Simulation summary

1. tetradymite-type Sb2SeTe2 (R-3m), at a (0001) biaxial strain of +2%: HSE06@PBE calculated highest occupied to lowest unoccupied eigenvalue gap 0.112 eV
2. MoSSe (P6_3mc), freestanding sheet, 2L: LDA (remark: doubtful) IP 4.50 eV
3. cubic Hf3N4 (I-43d): HSE03 calculated largest Eg near the Fermi energy 1.701 eV, calculated highest occupied to lowest unoccupied eigenvalue gap 1.701 eV [measured: band gap 1.8 eV (at an unstated temperature, by x-ray absorption and emission)]
4. zinc-blende GaAs (F-43m), neutral Ga interstitial, 54-atom cell, As-rich: PBE+D3(BJ) (remark: doubtful: it includes the strain energy of another functional's geometry) defect formation enthalpy ΔHf 2.91 eV
5. IrO2, (100) film, about 11 Å thick: GGA-PBEsol mean density of states in a window of roughly ±0.2 eV centred on EF 0.784 states/eV per atom
6. Ba3GaN3 (P6_3/m), (0001) slab, 11.4 Å thick layer: vdW-DF-C09 (remark: doubtful: it includes the strain energy of another functional's geometry) surface energy per unit area 0.67 J/m2
7. delafossite PdCoO2 (R-3m): GGA-PBEsol (remark: doubtful: it includes the strain energy of another functional's geometry) formation energy from the elements -0.92 eV/atom
8. Li2CaSi (P4/mmm), (110) slab, 7.5 Å thick layer: PW91 (remark: doubtful) mean density of states in a window of roughly ±0.2 eV centred on EF 0.657 states/eV per atom
9. Hg3Zn3Se3Te2S (P31m), V_{Se}⁰, 36-atom cell, chemical potentials of the pure elements: RPBE (remark: doubtful: it includes the strain energy of another functional's geometry) defect formation enthalpy ΔHf 1.06 eV
10. PbCl2-type BaCl2, (001) slab, 9.4 Å thick layer: HSE06@PBE calculated band gap 6.55 eV
11. FePdNi (Imm2), (010) slab, 7.0 Å thick layer: GGA-PBEsol surface energy per unit area 2.44 J/m2
12. full-Heusler CrRu2Si, (110) slab, 6.2 Å thick layer: GGA-PBEsol (remark: not the ground state) mean NN distance 2.485 Å, distance between the top and bottom atomic planes of the slab 4.221 Å, minimum nearest-neighbour distance 2.436 Å